First-principles data

Q: What does r2SCAN give for ScIn3AlN5 (R3m)?
A: The directional harmonic mean hole mass ⟨1/m<sub>h</sub>*⟩⁻¹ is 0.533 mₑ, the G<sub>VRH</sub> is 57.20 GPa, the polycrystalline Young's modulus (Hill) is 152.4 GPa, the elastic constant C<sub>11</sub> is 243.1 GPa and the elastic constant C<sub>12</sub> is 107.8 GPa.

Task: estimate the PBEsol result for Zn<sub>2</sub>KI<sub>5</sub> (C2).
Answer: directional harmonic mean hole mass ⟨1/m<sub>h</sub>*⟩⁻¹ 0.799 mₑ

Task: estimate the mTASK result for AgYSSe (P2<sub>1</sub>).
Answer: directional harmonic mean hole mass ⟨1/m<sub>h</sub>*⟩⁻¹ 0.598 mₑ

Q: What does PBEsol give for stannite-type CdCu<sub>2</sub>SiTe<sub>4</sub> (+1.2% biaxial strain in the (110) plane) (remark: doubtful: the gap is so narrow that the bands may be inverted)?
A: The directional harmonic mean hole mass ⟨1/m<sub>h</sub>*⟩⁻¹ is 0.117 mₑ.

Task: estimate the vdW-DF2 result for MgPb3Sn2Se6 (P3m1).
Answer: directional harmonic mean hole mass ⟨1/m<sub>h</sub>*⟩⁻¹ 0.156 mₑ

Q: What does PBEsol give for NbY<sub>3</sub>O<sub>7</sub> (Cmcm)?
A: The directional harmonic mean hole mass ⟨1/m<sub>h</sub>*⟩⁻¹ is 2.030 mₑ, the G<sub>VRH</sub> is 87.49 GPa, the polycrystalline Young's modulus (Hill) is 219.6 GPa, the Poisson's ratio (Voigt–Reuss–Hill average) is 0.255 and the longitudinal sound velocity v<sub>l</sub> (polycrystalline) is 6.918 km s⁻¹.
In experiments on NbY3O7 (Fm-3m), the Young's modulus is 236 GPa.

Q: What does mBEEF give for Al2PAs (R3m)?
A: The directional harmonic mean hole mass ⟨1/m<sub>h</sub>*⟩⁻¹ is 0.322 mₑ.

Task: estimate the r²SCAN+D3(BJ) result for AgMg<sub>2</sub>Br<sub>5</sub> (Cmcm) (remark: doubtful).
Answer: directional harmonic mean hole mass ⟨1/m<sub>h</sub>*⟩⁻¹ 1.367 mₑ

Q: What does rev-vdW-DF2 give for GeAt<sub>2</sub> (P6<sub>3</sub>mc) (on the lattice of SnAt2) (remark: doubtful)?
A: The directional harmonic mean hole mass ⟨1/m<sub>h</sub>*⟩⁻¹ is 0.691 mₑ.

Task: estimate the PBEsol result for MnCu<sub>2</sub>I<sub>4</sub> (Fmm2) (remark: doubtful).
Answer: directional harmonic mean hole mass ⟨1/m<sub>h</sub>*⟩⁻¹ 0.686 mₑ

Task: estimate the rVV10 result for C<sub>3</sub>H<sub>5</sub>NS<sub>2</sub> (P-1) (at 6 GPa).
Answer: directional harmonic mean hole mass ⟨1/m<sub>h</sub>*⟩⁻¹ 0.941 mₑ

Q: What does r²SCAN+rVV10 give for In2Zn2O5 (P-3m1)?
A: The directional harmonic mean hole mass ⟨1/m<sub>h</sub>*⟩⁻¹ is 1.679 mₑ.

Q: What does r2SCAN give for Sr<sub>5</sub>N<sub>2</sub>Se<sub>2</sub> (C2/m)?
A: The directional harmonic mean hole mass ⟨1/m<sub>h</sub>*⟩⁻¹ is 1.688 mₑ.

Q: What does PBEsol give for CdSnSe<sub>2</sub> (P3m1)?
A: The directional harmonic mean hole mass ⟨1/m<sub>h</sub>*⟩⁻¹ is 0.691 mₑ.

Task: estimate the PBEsol result for thallium gallium ditelluride (Ama2) (remark: doubtful: the gap is so narrow that the bands may be inverted).
Answer: directional harmonic mean hole mass ⟨1/m<sub>h</sub>*⟩⁻¹ 0.351 mₑ
Measurements on TlGaTe2 (I4/mcm) find a hole mass of 0.73 m_e (Hall effect analysis).

Q: What does rev-vdW-DF2 give for osmium tetraoxide (I-42m) (at 1 GPa) (remark: doubtful)?
A: The directional harmonic mean hole mass ⟨1/m<sub>h</sub>*⟩⁻¹ is 4.078 mₑ.

Task: estimate the mTASK result for Cs<sub>3</sub>H<sub>2</sub>F (I4/mmm).
Answer: directional harmonic mean hole mass ⟨1/m<sub>h</sub>*⟩⁻¹ 1.412 mₑ

Task: estimate the r2SCAN result for WSc<sub>6</sub>O<sub>12</sub> (R-3) (+2.4% biaxial strain in the (0001) plane, other dimensions held) (remark: doubtful).
Answer: directional harmonic mean hole mass ⟨1/m<sub>h</sub>*⟩⁻¹ 5.150 mₑ

Q: What does r2SCAN give for ordered Ba<sub>0.5</sub>Sr<sub>0.5</sub>Cl<sub>2</sub> (P4/mmm) (remark: doubtful: two programs disagree under PBEsol)?
A: The directional harmonic mean hole mass ⟨1/m<sub>h</sub>*⟩⁻¹ is 1.162 mₑ.

Task: estimate the rVV10 result for C<sub>6</sub>H<sub>23</sub>N<sub>3</sub>NiO<sub>7</sub>Se (P-1) (remark: doubtful).
Answer: directional harmonic mean hole mass ⟨1/m<sub>h</sub>*⟩⁻¹ 8.175 mₑ

Task: estimate the r2SCAN result for AlN (F-43m) (remark: doubtful).
Answer: directional harmonic mean hole mass ⟨1/m<sub>h</sub>*⟩⁻¹ 0.686 mₑ

Task: estimate the WC result for Al<sub>6</sub>PAs<sub>5</sub> (R3).
Answer: directional harmonic mean hole mass ⟨1/m<sub>h</sub>*⟩⁻¹ 0.338 mₑ

Task: estimate the LDA result for Ge<sub>2</sub>H<sub>8</sub>N<sub>2</sub> (P2<sub>1</sub>/c) (at 2 GPa).
Answer: directional harmonic mean hole mass ⟨1/m<sub>h</sub>*⟩⁻¹ 1.245 mₑ

Task: estimate the r2SCAN result for SnInO<sub>3</sub> (P-31m).
Answer: directional harmonic mean hole mass ⟨1/m<sub>h</sub>*⟩⁻¹ 0.833 mₑ, G<sub>VRH</sub> 31.19 GPa, polycrystalline Young's modulus (Hill) 84.07 GPa, elastic constant C<sub>11</sub> 173.2 GPa and elastic constant C<sub>12</sub> 71.92 GPa